Computed values

| Compound | Symmetry | Case | Method | Result | experiment |
|---|---|---|---|---|---|
| Ge2Si5C5 | Cm | - | DFT (r2SCAN) | lattice constant a 15.40 Å; lattice constant b 2.959 Å; lattice constant c 10.02 Å; density 3.075 g/cm³; mean distance to the nearest neighbour 1.833 Å; β of the conventional cell 125.1 ° | - |
| Pt5InAs | P4/mmm | - | DFT (PBE) | lattice constant a 4.059 Å; lattice constant c 7.154 Å | a = 3.998, c = 7.06 Å (powder XRD) |
| GaAlPSb | Cm | Zn substituting for Al, under -1.5% of biaxial strain in the (10-10) plane (on the ordered crystal's own axes), 1 in 9 | DFT (PBEsol) | lattice constant a 7.119 Å; lattice constant b 4.026 Å; lattice constant c 7.040 Å; mean distance from the doped site to its 4 nearest neighbours 2.460 Å; change in volume per atom -0.411 % | - |
| AlInGa4P4As2 | Cm | - | DFT (PBEsol) | lattice constant a 6.838 Å; lattice constant b 11.86 Å; lattice constant c 6.837 Å | - |
| TiAs (titanium arsenide) | P63/mmc | - | DFT (PBE) | lattice constant a 3.653 Å; lattice constant c 12.09 Å | a = 3.642, c = 12.092 Å (powder XRD) |
| Cd2HgS3 | Cm | Sb incorporated on the S sublattice (Sb_S) (next to 2 Cd and 2 Hg), site fraction 1/15 | DFT (PBE) | lattice constant a 7.351 Å; lattice constant b 12.64 Å; lattice constant c 4.217 Å; mean distance from the doped site to its 4 nearest neighbours 2.743 Å; change in volume per atom 2.111 % | - |
| ZnGeN2 (zinc germanium nitride) | R3m | O incorporated on the N sublattice (O_N) (next to 3 Ge and 1 Zn), site fraction 1/14 | DFT-LDA | lattice constant a 3.192 Å; lattice constant c 15.53 Å; mean distance from the doped site to its 4 nearest neighbours 2.064 Å; change in volume per atom 1.731 % | - |
| NaCl-type scandium monocarbide | - | - | DFT (PBEsol) | lattice constant a 4.638 Å; density 3.792 g/cm³; mean distance to the nearest neighbour 2.319 Å; mean distance from C to its 6 nearest neighbours 2.319 Å | density = 3.59 g/cm³ |
| RuIr | P-6m2 | - | DFT (PBE) | lattice constant a 2.737 Å; lattice constant c 4.352 Å; density 17.25 g/cm³; mean distance to the nearest neighbour 2.689 Å; shortest distance between two atoms 2.689 Å | - |
| In3P2As | P3m1 | Sb incorporated on the P sublattice (Sb_P) (site 2 of 2), site fraction 1/8 | DFT (PBEsol) | lattice constant a 4.243 Å; lattice constant c 10.38 Å; mean distance from the doped site to its 4 nearest neighbours 2.749 Å; change in volume per atom 2.785 % | - |
| rutile zinc difluoride | P42/mnm | - | DFT (r2SCAN) | lattice constant a 4.707 Å; lattice constant c 3.137 Å | a = 4.715, c = 3.131 Å |
| HfTiN2 | P3m1 | Zr substituting for Hf (site 2 of 3), 1 in 12 | DFT (PBE) | lattice constant a 3.130 Å; lattice constant c 15.15 Å; mean distance from the doped site to its 6 nearest neighbours 2.271 Å; change in volume per atom 0.173 % | - |
| Fe2Pt3Ni3 | P-4m2 | - | DFT (PBE) | lattice constant a 3.730 Å; lattice constant c 7.554 Å | - |
| W4S4Se3Te | Pm | Cr incorporated on the W sublattice (Cr_W) (site 2 of 4), with 12.5% chromium | r2SCAN+rVV10 | lattice constant a 5.608 Å; lattice constant b 3.257 Å; lattice constant c 13.11 Å; mean distance from the doped site to its 6 nearest neighbours 2.403 Å; change in volume per atom -0.924 % | - |
| Au5CuSn6 | P-3m1 | - | DFT (r2SCAN) | lattice constant a 4.326 Å; lattice constant c 16.43 Å | - |
| CdZnSiO4 | I212121 | - | DFT (PBEsol) | lattice constant a 6.712 Å; lattice constant b 7.040 Å; lattice constant c 7.425 Å | - |
| LaH2F | P6/mmm | - | DFT (PBEsol) | lattice constant a 4.143 Å; lattice constant c 4.614 Å | - |
| Li2ZnSnSe4 | I-4 | Bi incorporated on the Zn sublattice (Bi_Zn), site fraction 1/4 | DFT (PBE) | lattice constant a 6.007 Å; lattice constant c 11.78 Å; mean distance from the doped site to its 4 nearest neighbours 2.836 Å; change in volume per atom 4.147 % | - |
| ordered In0.5Ga1.5O3 | Cm | N incorporated on the O sublattice (N_O) (site 6 of 6), site fraction 1/18 | DFT (r2SCAN) | lattice constant a 12.63 Å; lattice constant b 3.135 Å; lattice constant c 5.955 Å; mean distance from the doped site to its 3 nearest neighbours 1.958 Å; change in volume per atom 0.825 % | - |
| LiBaP | P-62m | Se substituting for P (next to 6 Ba and 3 Li), 11.1% Se | DFT (PBEsol) | lattice constant a 7.543 Å; lattice constant c 4.532 Å; mean distance from the doped site to its 9 nearest neighbours 3.199 Å; change in volume per atom -0.031 % | - |
| TlSbPBr | R3m | - | DFT (PBEsol) | lattice constant a 3.962 Å; lattice constant c 24.10 Å; density 6.647 g/cm³; mean distance to the nearest neighbour 2.868 Å; shortest distance between two atoms 2.656 Å | - |
| AlCl3 (aluminum trichloride) | C2/m | - | PBE+D3(BJ) | lattice constant a 5.935 Å; lattice constant b 10.27 Å; lattice constant c 6.177 Å; density 2.475 g/cm³; mean distance to the nearest neighbour 2.329 Å; β of the conventional cell 108.2 ° | a = 5.914, b = 10.234, c = 6.148 Å (diffraction structure refinement, on the paper's own axes), density = 2.44 g/cm³ (given as relative density) |
| MgZn5O6 | P3m1 | - | DFT (PBE) | lattice constant a 3.285 Å; lattice constant c 15.80 Å | - |
| Pt3PdGeSi3 | Pm | - | DFT (PBEsol) | lattice constant a 5.618 Å; lattice constant b 3.591 Å; lattice constant c 6.017 Å; β of the conventional cell 90.12 ° | - |
| ZrCuSiAs | P4/nmm | at a (001) biaxial strain of +2%, indices referred to the ordered structure's axes | DFT (PBEsol) | lattice constant a 3.712 Å; lattice constant c 9.334 Å | unstrained ZrCuSiAs (P4/nmm): a = 3.674, c = 9.571 Å |
| Hf2TiS3Se3 | P3m1 | Bi incorporated on the S sublattice (Bi_S) (site 3 of 3), site fraction 1/12 | PBE+D3(BJ) | lattice constant a 3.611 Å; lattice constant c 17.63 Å; mean distance from the doped site to its 3 nearest neighbours 2.880 Å; change in volume per atom 1.521 % | - |
| TiNbO4 | - | (100) film, about 10 Å thick ({110} on the underlying tetragonal axes) | DFT (PBE) | lattice constant a 2.985 Å; lattice constant b 6.826 Å; mean distance to the nearest neighbour 1.932 Å; height between the outermost atoms 9.184 Å | - |
| TeSe5 | C2 | I incorporated on the Se sublattice (I_Se) (site 3 of 3), site fraction 1/20 | PBE+D3(BJ) | lattice constant a 7.072 Å; lattice constant b 4.138 Å; lattice constant c 10.62 Å; mean distance from the doped site to its 2 nearest neighbours 2.841 Å; change in volume per atom 1.562 % | - |
| SrTiO3 (strontium titanium oxide) | Pm | - | DFT (PBEsol) | lattice constant a 3.890 Å; lattice constant b 3.890 Å; lattice constant c 3.904 Å | - |
| 2H-germanium carbide | - | P incorporated on the Ge sublattice (P_Ge), site fraction 1/24 | DFT (PBE) | lattice constant a 3.242 Å; lattice constant c 5.332 Å; mean distance from the doped site to its 4 nearest neighbours 1.849 Å; change in volume per atom -0.630 % | - |
| MgZnGe2O6 | R3 | F substituting for O (3-fold site), 1 in 24 | DFT (r2SCAN) | lattice constant a 5.003 Å; lattice constant c 13.91 Å; mean distance from the doped site to its 3 nearest neighbours 2.107 Å; change in volume per atom 2.409 % | - |
| cubic perovskite caesium cadmium bromide | - | Au incorporated on the Cd sublattice (Au_Cd), with 14.3% gold | DFT (r2SCAN) | lattice constant a 5.553 Å; mean distance from the doped site to its 6 nearest neighbours 2.763 Å; change in volume per atom 0.427 % | - |